DFT results

1. zabuyelite (Li2CO3): r²SCAN net spin moment 0.0 μ_B/atom
2. Ac2PdO4 (I4/mmm), (103) surface: r²SCAN WF 4.6 eV
3. Rh6MgGe4 (P-6m2), (10-10) surface: learned potential, on a structure that it relaxed and DFT didn't ΔE_ads of N* (MLFF energy, MLFF-optimised geometry) 0.43 eV, ΔE_ads of O* (MLFF energy, MLFF-optimised geometry) 0.09 eV, ΔE_ads(N*) − ΔE_ads(O*) (MLFF energies, MLFF-optimised structures) 0.34 eV
4. chalcopyrite-type LiPN2, (110) surface: r²SCAN E_surf 2.1 J/m2
5. Rh2S3 (R-3c): r²SCAN ρ_calc 6.14 g/cm³, cohesion energy 4.56 eV per atom; vs expt.: Rh2S3 (Pbcn): cohesive energy = 4.61 eV per atom; Rh2S3 (orthorhombic, Pbcn): density = 6.4 g/cm³
6. Tm3Cu4Ge4 (Immm): r²SCAN V/N 17 Å³/atom; vs expt.: volume = 17.05 Å³/atom (diffraction)
7. ZrRb2O2S (Cmcm): r²SCAN calculated E_g 3.8 eV
8. double perovskite NbScBa2O6 (Fm-3m): r²SCAN calculated E_g^dir 3.20 eV
9. Dy2GeMoO8 (I-4m2): r²SCAN (remark: 4f moments left out) net spin moment 0.0 μ_B/atom
10. Nb2NaO4 (Pmm2): r²SCAN formation enthalpy -2.6 eV per atom
11. H in a dilute W–Os alloy (1000 ppm Os) at 300 °C: LDA E_b of the trap 0.120 eV, log10(D_app [m²/s]) -8.382, common logarithm of the apparent Sieverts' law solubility coefficient in mol/(m³ √Pa) -6.36, log₁₀ of the permeability Φ in mol/(m·s·Pa^0.5) -14.74
12. NdNi2Si2 (I4/mmm): r²SCAN (remark: 4f levels left out) calculated E_g 0.0 eV